Na2CuF4 in P21/c, +1.5% biaxial strain in the (100) plane by GGA-PBEsol -> lattice constant a 3.262 Å, lattice constant b 9.355 Å, lattice constant c 5.715 Å, density 3.538 g/cm³, mean distance to the nearest neighbour 2.020 Å, shortest distance from F to its first shell of neighbours 1.909 Å; vs experimental value: Na2CuF4 (P21/c): a = 3.267 Å (single crystal, single-crystal X-ray diffraction, on the paper's own axes)
CdZnCl4 in I-4, -1% biaxial strain in the (100) plane by GGA-PBEsol -> hole mass (harmonic mean over directions) 1.148 m_e
TiSnS4, atomically thin sheet, -1.2% biaxial strain in its plane by PET-MAD-S 1.6 (machine-learned potential) -> energy relative to the unstrained cell 3.068 meV/atom, mean in-plane stress, positive in tension -1.138 N/m
SnBi2Te4, atomically thin sheet by rev-vdW-DF2 -> ionization energy 5.18 eV
W7Mo in P-4m2, -1% uniaxial strain along [110] by GGA-PBEsol (remark: doubtful) -> density of states within about 0.2 eV of the Fermi level 0.401 states/eV per atom
AuCuSn8 in C222, No. 21, +1% biaxial strain in the (001) plane, other dimensions held by GGA-PBE -> density of states within about 0.2 eV of the Fermi level 0.457 states/eV per atom, energy relative to the unstrained cell 1.350 meV/atom
ZrTa in Pm-3m, No. 221 by r²SCAN -> density of states within about 0.2 eV of the Fermi level 1.858 states/eV per atom, mean Fermi velocity 4.286 10⁵ m/s, energy relative to the P-3m1 structure -32.63 meV/atom
ScAlO3 in R32, No. 155, R32 order with 88% unlike pairs by GGA-PBEsol -> electron effective mass 0.99 electron masses
FeI2 in P-3m1, No. 164, +3% biaxial strain in the (0001) plane by r²SCAN -> theoretical band gap 0.00 eV
SnGeSiN4 in Pm, +1% biaxial strain in the (001) plane by HSE06@PBE -> theoretical smallest direct gap 2.796 eV
CoSi2 in P6/mmm, No. 191 by GGA-PBE -> formation energy 0.31 eV per atom; vs experimental value: CoSi2 (Fm-3m): formation enthalpy = -24.6 kcal/mol (298 K)
CsCl-type ScCu by SevenNet-0 (machine-learned potential) -> volume 17.2 Å³ per atom; vs experimental value: volume = 17.26 Å³/atom (diffraction)
ZnGaPS in R3m, -1.5% biaxial strain in the (0001) plane by r²SCAN -> volume 19.6 Å³ per atom
Mg4Bi2BrCl in P2/m, No. 10 by GGA-PBE (remark: doubtful: the cells may differ in a second way, such as a distortion that only some of them made, so their differences needn't come from the stated change) -> electron effective mass 0.06 electron masses
AuGaS2 in P3m1, No. 156 by MACE-MPA-0 (machine-learned potential) -> shear modulus (Hill average) 10.94 GPa, Young's modulus (Hill average) 30.91 GPa, elastic constant C11 64.99 GPa, elastic constant C12 45.53 GPa, elastic constant C13 60.48 GPa, elastic constant C33 104.2 GPa
CrBr2 in P4_2/mnm, No. 136, at 3 GPa by GGA-PBE -> density of states within about 0.2 eV of the Fermi level 0.317 states/eV per atom, spin polarisation near the Fermi level 100 %, largest spin moment on one atom 3.765 μB